First-principles data

orthorhombic HfSiO₄ (hafnium orthosilicate) in Cmmm, no. 65 by PBEsol → electron effective mass 0.50 m₀
(001) rock-salt silver(I) chloride surface in Fm3̄m, no. 225, 8.2-Å-thick slab by HSE03 → calculated minimum direct band gap 3.915 eV [experiment: bulk AgCl (Fm-3m): smallest direct gap 5.15 eV (single crystal, direct transition at zone centre)]
rhombohedral Cu₅NiO₈ in R3̄m, no. 166 by PBEsol (remark: doubtful) → formation energy -0.6 eV atom⁻¹
Au3Mg2 in P-3m1, Pb substituting for Mg, 25% Pb by PBEsol → electronic density of states near the Fermi level (within about 0.4 eV) 0.332 states/eV per atom
(110) 3C-silicon carbide surface in F4̄3m, no. 216, 4.6 Å layer with hydrogen surface passivation by PBE+D3(BJ) → EA 2.5 eV
(112̄0) trigonal In₂AlP₂As surface in P3m1, no. 156, 4.1-Å-thick slab by LDA (remark: doubtful: it includes the strain energy of another functional's geometry) → surface energy per unit area 0.6 J m⁻²
(010) orthorhombic ordered Ta₀.₂₅Nb₀.₇₅Ru surface in Cmmm, no. 65, 5.9-Å-thick slab by PBEsol → workfunction 4.5 eV
GaAlSbP in Cm by PBE+D3(BJ) (remark: doubtful: it includes the strain energy of another functional's geometry) → energy of mixing ΔE_mix (reference states: GaAlP₂ and GaAlSb₂, both in space group Cm) 59.94 meV atom⁻¹
tetragonal TiS₂ (titanium(IV) sulfide) in I4₁/amd, no. 141 by PBEsol → lattice parameter a 6.811 angstrom, cell length c 9.581 angstrom
trigonal PtS₂ (platinum(IV) sulfide) in P3̄m1, no. 164 by optB88-vdW (remark: doubtful: it relaxed to a cell whose proportions differ from the given one's by over 8%) → cell volume per atom 19 Å3/atom [experiment: volume 18.26 Å³/atom (diffraction)]
(112̄0) trigonal ordered In₀.₅Ga₀.₅N surface in P3m1, no. 156, 8.3-Å-thick slab by PET-MAD-S 1.6 (machine-learned potential) → surface energy per unit area 1.4 J m⁻²
KZnBi in P4/nmm by r²SCAN → formation energy -0.3 eV atom⁻¹
orthorhombic Sb₂Te₃ (antimony(III) telluride) in Pnma, no. 62, 2D form, 2-layer-thick film by PET-OMat-S+D3(BJ) (machine-learned potential) → cleavage energy 0.5 J m⁻²
trigonal ordered GaP₀.₅As₀.₅ in P3m1, no. 156 by PBE → cell volume per atom 22 Å3/atom
trigonal ordered Li₉Si₃.₅Ge₀.₅ in P3m1, no. 156 by PET-OMat-S (machine-learned potential) → formation energy -0.3 eV atom⁻¹
Na6SbBi in P-6m2, (11-20) surface, 5.4 Å film by LDA → ionization energy 3.2 eV